When trigonal In2GaAsSb2 (P3m1, #156) is calculated with SevenNet-0+D3(BJ) (machine-learned potential), the lowest Γ-point phonon frequency excluding acoustic modes (imaginary reported as negative) is 20.65 cm^-1. When rhombohedral AuIrS2 (R-3m, #166) is calculated with PET-OMat-S (machine-learned potential), the lowest Γ-point phonon frequency excluding acoustic modes (imaginary reported as negative) is 74.63 cm^-1. We ran r2SCAN meta-GGA on orthorhombic LaSe2 (Immm, #71) and found that its lattice constant a is 4.359 Å, its b lattice parameter is 5.879 Å, its c lattice constant is 13.96 Å, its theoretical density is 5.510 g/cm^3, its average nearest-neighbour interatomic distance is 2.758 Å and its d_min(La–first shell) is 2.946 Å. When trigonal WReS3Se (P3m1, #156) is calculated with HSE06+D3(BJ), the formation energy per atom is -0.65 eV atom⁻¹. We ran sX-LDA on HgSbP (P3m1) and found that its V/N is 27.2 Å³/atom. When hexagonal Sc6RhP2 (P-62m, #189) is calculated with PET-OMat-S (machine-learned potential), the shear modulus (VRH average) is 35.57 GPa, the Young's modulus E in the Hill approximation is 93.75 GPa, the C11 is 127.7 GPa, the C12 is 74.03 GPa, the C13 is 67.99 GPa and the C33 is 103.0 GPa. When tetragonal Ca2AuPd (P4/mmm, #123) is calculated with r2SCAN meta-GGA, the DOS near EF (about ±0.2 eV) is 0.440 states/eV per atom, the mean Fermi velocity ⟨vF⟩ is 6.883 10⁵ m/s, the shear modulus (VRH average) is 25.82 GPa, the Young's modulus E in the Hill approximation is 67.45 GPa, the C11 is 92.68 GPa and the C12 is 37.53 GPa. We ran r2SCAN meta-GGA on ZrTi3O2S2 (P3m1) and found that its theoretical density is 5.345 g/cm^3, its average nearest-neighbour interatomic distance is 2.259 Å, its lattice constant a is 3.219 Å, its c lattice constant is 11.46 Å and its average O-site bond length (6 nearest neighbors) is 2.203 Å. We ran HSE06 hybrid DFT on ZnO (+4.5% shear strain between [1-100] and [11-20]) (remark: without LO-TO splitting) and found that its maximum zone-center phonon frequency (no LO-TO splitting) is 549 cm^-1. Experimentally, ZnO (P63mc) has a highest zone-centre phonon of 552 cm⁻¹ (the silent B1 mode, at 10 K, by inelastic neutron scattering, on a single crystal). When orthorhombic Sc6AlN7 (Immm, #71) (-0.8% biaxial strain in the (001) plane) is calculated with GGA-PBEsol, the computed band gap Eg is 0.00 eV. We ran HSE06 hybrid DFT on trigonal RbAgHfF6 (P312, #149) (on the lattice of KAgHfF6) and found that its computed band gap Eg is 5.38 eV. When tetragonal In4GaP5 (I-4, #82) is calculated with PET-OMat-S (machine-learned potential) (remark: without LO-TO splitting), the maximum zone-center phonon frequency (no LO-TO splitting) is 338 cm^-1.